Simulation summary

AgBiCr2O8 (I-4)
functional: HSE06+D3
formation energy from the elements: -1.24 eV per atom

ZnGaPS (Pmm2)
functional: HSE06 hybrid DFT
formation energy from the elements: -0.65 eV per atom

cubic Re1 Ti3 (Fm-3m, #225)
functional: r2SCAN meta-GGA
formation energy from the elements: -0.23 eV per atom

Sm2MgSe4 (Fd-3m)
functional: r2SCAN meta-GGA
formation energy from the elements: -1.96 eV per atom

rhombohedral Al2 N3 Ti5 (R-3m, #166)
functional: r2SCAN meta-GGA
formation energy from the elements: -1.42 eV per atom

cubic Gd1 Rh2 (Fd-3m, #227)
functional: r2SCAN meta-GGA
formation energy from the elements: -0.74 eV per atom
expt.: formation enthalpy -0.6778 eV/atom (powder, direct synthesis calorimetry)

Cu3TaTeSe2S (Cm)
functional: r2SCAN+rVV10
formation energy from the elements: -0.53 eV per atom

tetragonal Ag1 Ge1 In1 Se4 (I-4, #82)
functional: r2SCAN+rVV10
formation energy from the elements: -0.43 eV per atom

orthorhombic Ge1 Sc4 Te3 (Cmmm, #65)
functional: r2SCAN+rVV10
formation energy from the elements: -1.28 eV per atom

monoclinic O8 Sr2 Ti3 (C2/m, #12)
functional: HSEsol
formation energy from the elements: -3.33 eV per atom

hexagonal Al3 Th1 (P6<sub>3</sub>/mmc, #194)
functional: r2SCAN meta-GGA
formation energy from the elements: -0.43 eV per atom
expt.: formation enthalpy -26.7 kcal/mol (298 K)

orthorhombic Co1 Sc2 Zr1 (Pnma, #62)
functional: r2SCAN meta-GGA
formation energy from the elements: -0.13 eV per atom